Simulation summary

Zr8CN7 (C2/m), +2.4% uniaxial strain along [100]
functional: DFT (PBE)
calculated E_gap: 0.00 eV

lead metastannate (P4mm, no. 99)
functional: DFT (PBE)
calculated E_gap: 1.30 eV
lab value: PbSnO3 (Fd-3m): band gap 2.8 eV (powder, UV-vis diffuse reflectance)

Ag4 Lu3 Sc1 (Im-3m, no. 229)
functional: vdW-DF2
calculated E_gap: 0.00 eV

Al1 In1 O3 (P6₃/mmc, no. 194), external pressure of 1.5 GPa
functional: DFT-LDA
calculated E_gap: 2.31 eV

Hg4 In1 Sr2 Tl1 (R-3m, no. 166), ε_[0001] = -3.6%, uniaxial
functional: DFT-LDA
calculated E_gap: 0.00 eV

C1 Cr1 P1 (R-3m, no. 166), external pressure of 3 GPa
functional: vdW-DF-C09
calculated E_gap: 0.00 eV

Li7Ag2N3 (R-3m), +1.8% shear strain between [1-100] and [0001]
functional: DFT (PBEsol)
calculated E_gap: 0.61 eV

strontium titanate (P4mm, no. 99)
functional: PBE0
calculated E_gap: 4.01 eV
lab value: SrTiO3 (cubic perovskite, Pm-3m): band gap 3.2 eV

h-BN (P63/mmc), -1.6% uniaxial strain along [11-20]
functional: rev-vdW-DF2
remark: doubtful: the cell may not be fully relaxed
calculated E_gap: 3.52 eV
lab value: unstrained BN (hexagonal, P63/mmc): band gap 5.96 eV (indirect)

Ca1 O2 S1 Sn1 (P4/mmm, no. 123)
functional: r2SCAN meta-GGA
remark: doubtful: so small a gap may close between the k-points
calculated E_gap: 0.04 eV

lithium indium oxide (P4/mmm, no. 123)
functional: HSE06 hybrid DFT
calculated E_gap: 0.00 eV
lab value: LiInO2 (I41/amd): optical gap 4.0 eV (from a Tauc plot, at an unstated temperature, by diffuse reflectance, on a powder)

hexagonal chromium monotelluride, biaxially strained by +2% in the (0001) plane
functional: DFT (PBE)
remark: not the ground state
calculated E_gap: 0.00 eV
lab value: unstrained CrTe (B8_1 (NiAs type), P63/mmc): band gap 0 eV (metallic, no gap)

Cs1 Ga1 O1 Se1 (Pmm2, no. 25)
functional: r2SCAN+D4
calculated E_gap: 0.00 eV

C1 Nb1 Ta1 (P-3m1, no. 164), +1.5% biaxial strain in (11-20), no Poisson relaxation
functional: DFT-LDA
calculated E_gap: 0.00 eV

Sn5Ge5Si2 (Cm)
functional: DFT (PBE)
calculated E_gap: 0.00 eV

Mg1 O10 Sn4 Zn1 (Amm2, no. 38), biaxially strained by +2% in the (001) plane
functional: HSE06@PBE
calculated E_gap: 3.02 eV

GeSiO4 (Cmmm), +3% biaxial strain in the (001) plane
functional: WC
calculated E_gap: 2.67 eV

Br3 I3 Na2 Sn1 (Fmm2, no. 42)
functional: DFT (PBE)
calculated E_gap: 0.59 eV

Al4 C5 Hf1 Zr1 (R3m, no. 160), biaxially strained by +2% in the (0001) plane
functional: DFT (PBEsol)
calculated E_gap: 0.00 eV

ordered Al₀.₂₅In₀.₇₅As (P-43m, no. 215), under +4.5% shear between [110] and [001]
functional: PBE+D4+SOC
calculated E_gap: 0.00 eV

Nb1 Sn2 (Fddd, no. 70), ε_[010] = +1%, uniaxial
functional: r2SCAN meta-GGA
calculated E_gap: 0.00 eV
lab value: unstrained Nb1 Sn2 (Fddd): band gap 0 eV (a metal, no gap)

Pb1 Sn1 Zn2 (Pm, no. 6)
functional: LAK
calculated E_gap: 0.00 eV

magnesium sulfide (P6₃mc, no. 186)
functional: PBE0@PBE
calculated E_gap: 5.09 eV

ordered Hf₀.₂₅Zr₀.₇₅O₂ (P-4m2, no. 115)
functional: DFT (PBE)
calculated E_gap: 4.11 eV

Co1 Fe2 Mn1 (Imm2, no. 44)
functional: optB88-vdW
calculated E_gap: 0.00 eV

Ba3 Sn2 (P4₃2₁2, no. 96), ε_[001] = -0.5%, uniaxial
functional: DFT-LDA
remark: doubtful: the k-points may have missed a band edge, or a crossing of bands
calculated E_gap: 0.49 eV

ZrPbSi3Ge5 (P1)
functional: DFT-LDA
calculated E_gap: 0.00 eV

Cl3 In4 N3, two-dimensional (2D) nanosheet
functional: HSE06@PBE
calculated E_gap: 1.97 eV

copper antimony diselenide (R-3m, no. 166)
functional: r2SCAN+SOC
calculated E_gap: 0.00 eV
lab value: CuSbSe2 (orthorhombic, Pnma): optical gap 1.05 eV (single crystal, solvothermally grown)

ordered Si₀.₅Ge₂.₅P₄ (Pm, no. 6), external pressure of 4 GPa
functional: PBE0
calculated E_gap: 1.03 eV

Al6 N5 P1 (P3m1, no. 156), +2% biaxial strain in (0001), no Poisson relaxation
functional: r2SCAN meta-GGA
calculated E_gap: 0.00 eV

stannite copper zinc germanium sulfide (I-42m, no. 121)
functional: DFT (PBEsol)
calculated E_gap: 0.42 eV
lab value: band gap 2.25 eV (stannite, 300 K, direct)